Computed values

A neutral vacancy on the aluminum sublattice in AlInPSb in No. 160 (28-site supercell, all Δμ = 0 relative to the elemental phases) was studied in PBE (remark: doubtful), where its ΔE$_f$ equals 2.7 eV. Within PET-OMAD-S (machine-learned potential), SiGe$_7$ in No. 146 is found to have a ΔE$_{mix}$ vs. Ia$\bar{3}$ Si and Ia$\bar{3}$ Ge of 6.744 meV/atom. Nitrogen substituting for oxygen (site 1 of 8) in Ti$_3$HfO$_8$ in No. 8 (1-in-24 replacement) was studied in PBEsol, where its energy of substitution equals 5.5 eV. A neutral vacancy on the platinum sublattice in OsPtLi$_2$O$_6$ in No. 148 (40-site supercell, all Δμ = 0 relative to the elemental phases) was studied in PBEsol (remark: doubtful: it includes the strain energy of another functional's geometry), where its ΔE$_f$ equals 0.9 eV. Within rev-vdW-DF2, a 2D form of boron nitride in No. 187 (4 monolayers) is found to have a cleaving energy of 0.4 J/m^2. hexagonal dilithium peroxide(11$\bar{2}$0) in No. 194 (slab thickness = 6.3 Å) was studied in PBE, where its valence band maximum below the vacuum level equals 4.3 eV. Within PBE+D3(BJ), a 2D form of WPBr in No. 160 (3 monolayers) is found to have an average nearest-neighbor distance of 2.500 Å, a thickness between the outermost atoms of 15.81 Å and a mean spacing of neighbouring layers of 6.182 Å. MoTa(100) in No. 65 (slab thickness = 9.6 Å) was studied in r2SCAN (remark: doubtful: it includes the strain energy of another functional's geometry), where its specific surface energy equals 3.5 J/m^2. Al4Sb3As in P-43m was studied in MACE-MPA-0 (machine-learned potential), where its cell volume per atom equals 28 Å^3/atom. Within rev-vdW-DF2, the (100) surface of D022 TaAl3 in I4/mmm (7.7 Å film) (remark: doubtful: it includes the strain energy of another functional's geometry) is found to have a specific surface energy of 2.2 J/m^2. Within PET-OMAD-S (machine-learned potential), sodium yttrium sulfide in No. 166 is found to have a cell volume per atom of 22 Å^3/atom. As measured, it has a volume of 22.49 Å³/atom (302 K, diffraction). Within r2SCAN, a neutral Ta vacancy (site 2 of 2) in Ta3Nb2C5 in R-3m (40-atom cell, from the pure elements) is found to have a ΔE$_f$ of 4.5 eV. Within LDA, PtIrGeSi(010) in No. 11 (slab thickness = 5.4 Å) is found to have an E$_{vac}$ − E$_F$ of 5.0 eV. Within PBE, BiCuSCl$_2$(100) in No. 63 (slab thickness = 4.0 Å) is found to have a specific surface energy of 0.1 J/m^2. Within r2SCAN+rVV10, copper substituting for nickel in CrB-type nickel monoboride (8.33% Cu doping) is found to have a DOS within ~0.4 eV of E$_F$ of 0.300 states/eV per atom. Within PET-OMat-S (machine-learned potential), SrEuAsI(11$\bar{2}$0) in No. 160 (slab thickness = 4.5 Å) is found to have a specific surface energy of 0.5 J/m^2.